Simulation summary

Crystal & Space group & Theory & Remark & ΔH$_f$ [eV atom⁻¹] & experimental value \\
\hline
InAl$_3$N$_3$As & P3m1 & SevenNet-l3i5 (machine-learned potential) & doubtful: it relaxed to a cell whose proportions differ from the given one's by over 8% & -0.56 & - \\
Ba$_4$AgAs & P2/m & r2SCAN+D3(BJ) & - & -0.54 & - \\
W2O2I7Br & P1 & r2SCAN+rVV10 & - & -0.95 & - \\
BiSBr & P3m1 & r2SCAN+rVV10 & - & -0.74 & BiSBr (Pnma): formation enthalpy -168 kJ/mol (give or take 0.02, at 298 K, from decomposition pressures) \\
TiW$_2$Nb$_3$C$_3$ & R3 & vdW-DF3-opt1 & - & -0.48 & - \\
Ba$_2$Au$_3$Ga & Pmm2 & PBEsol & - & -0.65 & - \\
Cu$_2$PtIn & I4/mmm & HSE06 & doubtful: it includes the strain energy of another functional's geometry & -0.30 & - \\
Rb2ThCl4IBr & Cm & r2SCAN & - & -2.28 & - \\
La$_4$Mg$_3$Ga & R-3m & r2SCAN & - & -0.25 & - \\
Mg5Y & P4/mmm & BEEF-vdW & - & -0.03 & - \\
Ga$_2$Al$_5$N$_7$ & R3m & AM05 & doubtful: it includes the strain energy of another functional's geometry & -1.26 & - \\
CaIrNiP$_2$ & I-4m2 & OFR2 & - & -0.79 & - \\
BaCa3P4As4 & Cm & PBEsol & - & -0.73 & - \\
Li$_4$AgBr$_5$ & R3m & vdW-DF-cx & - & -1.53 & - \\
Sr$_2$AsCl & R-3m & r2SCAN & - & -1.96 & - \\
W$_3$Mo$_6$MnCr$_2$ & Imm2 & LDA & doubtful: it includes the strain energy of another functional's geometry & 0.08 & - \\
LaTaPO & P4/nmm & LDA & - & -2.13 & - \\
Nb$_2$AuC & R3m & PBEsol & - & -0.46 & - \\
TaCu$_2$ & I4/mmm & HSE06 & - & 0.17 & - \\
PdAgCu & P3m1 & HSE06 & - & -0.07 & - \\
ZrSc2Pt3Pd3In3 & Imm2 & HSE06 & - & -1.06 & - \\
YLuTa$_2$O$_8$ & C2 & WC & doubtful: it includes the strain energy of another functional's geometry & -3.40 & - \\
L10 PtPd & P4/mmm & SOGGA & - & -0.03 & - \\
Cs$_2$SrCdCl$_6$ & Fm-3m & HSE06 & - & -2.02 & - \\